Task: estimate the PBE0 result for a Sr dopant on a Cs site (Sr_Cs) in Cs₂H₆InNa (Fm3̄m, no. 225) (1 in 8).
Answer: calculated largest gap near E_F 1.737 eV and maximum site-projected spin moment 0.076 μ_B

In the lab, undoped AlCuTe2 (I-42d) shows a band gap of 2.06 eV.
Q: What does LDA+U give for an Ag dopant on an Al site (Ag_Al) in AlCuTe₂ (I4̄2d, no. 122) (25% Ag)?
A: The calculated largest gap near E_F is 0.882 eV and the calculated HOMO-LUMO energy gap ΔE_HL is 0.000 eV.